Simulation summary

According to PBEsol, NbAu$_3$Te$_4$ (space group Imm2) has a V/N of 27 Å^3/atom. At the PET-OMAD-S (machine-learned potential) level, GaCd$_2$LiTe$_4$ (space group I-42m) shows a V/N of 32 Å^3/atom. At the rSCAN level, CuPt (space group Pm-3m) shows a V/N of 13 Å^3/atom. At the PBEsol level, Na2Ta2Se3S (space group P3m1) shows a V/N of 19 Å^3/atom. At the rVV10 level, AmNTe (space group P4/nmm) shows a V/N of 21 Å^3/atom. At the PET-OMat-S (machine-learned potential) level, Zr$_2$Sr$_3$Se$_7$ (space group I4/mmm) shows a V/N of 29 Å^3/atom. According to PBEsol, Zn$_2$NiSc$_3$ (space group P-3m1) (at a pressure of 6 GPa) has a V/N of 16 Å^3/atom. At the r2SCAN+D3(BJ) level, Al₂Br₅Cl (space group No. 6) shows a V/N of 33 Å^3/atom. At the r2SCAN level, CuMn$_5$Ge$_2$ (space group Amm2) shows a V/N of 14 Å^3/atom. At the r2SCAN level, SnZnY (space group P6$_3$/mmc) shows a V/N of 23 Å^3/atom. At the LDA level, WCdZnCaO$_6$ (space group R3) shows a V/N of 12 Å^3/atom. According to rev-vdW-DF2, ZnCaAsI (space group R-3m) has a V/N of 27 Å^3/atom. At the MACE-MPA-0 (machine-learned potential) level, SnSc$_5$ZrAl (space group Amm2) shows a V/N of 22 Å^3/atom. According to r2SCAN, Cu$_2$YMg (space group Fm-3m) has a V/N of 18 Å^3/atom. According to HSE06, Cd$_3$AsCl$_3$ (space group Pm) has a V/N of 33 Å^3/atom. Experimentally, Cd3AsCl3 (Pnma) has a volume of 26.93 Å³/atom (diffraction). According to HSE06, Cu$_2$ScLuO$_2$Se$_2$ (space group P4mm) (at a pressure of 10 GPa) has a V/N of 14 Å^3/atom. According to r2SCAN, Ru4Cu3Al3 (space group Cm) (-0.8% biaxial strain in the (001) plane) has a V/N of 13 Å^3/atom. According to rev-vdW-DF2, Ac$_2$SiI$_2$ (space group P-3m1) has a V/N of 41 Å^3/atom. According to rev-vdW-DF2, WSSe (space group P-6m2) (under biaxial strain of +0.5% in the (0001) plane) has a V/N of 19 Å^3/atom. According to rMS-RPBEl, CuAu$_3$ (space group Pm-3m) has a V/N of 16 Å^3/atom. In the lab, it shows a volume of 15.76 Å³/atom (diffraction). At the vdW-DF3-opt2 level, PdSe (space group P63/mmc) shows a V/N of 18 Å^3/atom. When PdSe (P42/mbc) is measured, the volume is 19.50 Å³/atom (153 K, diffraction). According to r2SCAN, SnTi$_2$Ca$_2$O$_8$ (space group C2/m) (under uniaxial strain of +1.5% in the [001] direction) has a V/N of 13 Å^3/atom. According to r2SCAN, TlHgCsCl$_6$ (space group P312) (under uniaxial strain of +1% in the [11-20] direction) has a V/N of 35 Å^3/atom. According to SCAN, Zr$_3$MgAs (space group Pm-3m) has a V/N of 25 Å^3/atom.